triclinic C4H4O2 (#2) was studied in GLLB-SC, where its computed minimum direct energy gap equals 6.261 eV.
triclinic C16H8F4I2N2O2 (#2) was studied in HSE06+D3, where its mean atomic volume equals 12.9 Å^3/atom. Measurements on C16H8F4I2N2O2 (P-1) find a volume of 12.67 Å³/atom (90 K, diffraction).
tetragonal Fe2PtPdNi2 (#123) was studied in rev-vdW-DF2, where its mean atomic volume equals 12.6 Å^3/atom.
triclinic C10H5Cl2NO2 (#2) was studied in PBE0, where its computed minimum direct energy gap equals 4.626 eV.
Ba2Au4InSi3 (P-4m2) was studied in DFT-HSE06 (remark: without LO-TO splitting), where its highest Γ-point phonon frequency equals 274 cm-1.
NaBaTeF (P4/nmm) was studied in DFT-r2SCAN (remark: doubtful), where its electron effective mass m* equals 0.95 m_e.
Within DFT (LDA), orthorhombic BaPbNCl (#25) (remark: doubtful: it includes the strain energy of another functional's geometry) is found to have an E_f of -0.72 eV per atom.
BaHTeI (P63mc) was studied in MS-B86bl, where its harmonic average of the effective mass of holes over crystal directions equals 1.402 m_e.
monoclinic MoMn3B4 (#6) was studied in PET-OMat-S (machine-learned potential), where its lowest zone-centre optic mode frequency (negative when imaginary) equals 202.2 cm-1.
Within DFT-r2SCAN, FeGe2 (I4/mcm) (-0.75% uniaxial strain along [001]) is found to have a lattice constant a of 5.927 Å, a lattice parameter c of 4.872 Å, a calculated density of 7.805 g/cm3, a mean nearest-neighbour (NN) spacing of 2.513 Å, a shortest bond length from Fe to its first coordination sphere of 2.436 Å and a longest Fe bond length in the first coordination shell of 2.552 Å. As measured, unstrained FeGe2 (CuAl2 type, I4/mcm) has a = 5.909, c = 4.955 Å (neutron diffraction). As measured, unstrained FeGe2 (tetragonal, I4/mcm) has a density of 7.7 g/cm³.
Within optPBE-vdW, tetragonal PbZnTe2 (#122) is found to have an electron effective mass m* of 0.46 m_e.
Within r²SCAN+rVV10, CsRbOsO4 (I-4) is found to have a computed minimum direct energy gap of 1.946 eV.
Within MEAM (force field), Mn13Fe3 (Amm2) is found to have a mean atomic volume of 12.4 Å^3/atom.
Within vdW-DF2, tetragonal Nb5Si3 (#140) is found to have a density of states N(E) averaged over approximately E_F ± 0.4 eV of 0.438 states/eV per atom.
orthorhombic In3GaAs2Sb2 (#25) (+0.5% uniaxial strain along [010]) was studied in DFT-r2SCAN, where its longest As bond length in the first coordination shell equals 2.675 Å and its average strain perpendicular to the loading direction equals -0.136 %.
Within DFT-r2SCAN, monoclinic Ti4Pd3Au (#6) (on the lattice of Zr4Pd3Au) is found to have a density of states N(E) averaged over approximately E_F ± 0.2 eV of 1.126 states/eV per atom.